Calculations on Ti2NbCN2 [P-3m1, no. 164] with DFT (PBE) yield a calculated energy band gap of 0.00 eV.
Calculations on CdZnAl3GaO8 [P-1, no. 2] with DFT (PBE) yield a calculated energy band gap of 1.93 eV.
Calculations on the (010) surface of demicheleite-(I) (BiSI) [Pnma] (4.2 Å film) with HSE06@PBE yield a calculated energy band gap of 3.02 eV. As measured, bulk BiSI (Pnma) has a band gap of 1.5 eV (powder, room-temperature diffuse reflectance).
With r2SCAN meta-GGA, we obtain for a (0001) film of Te (around 14 Å in thickness) a calculated energy band gap of 0.00 eV.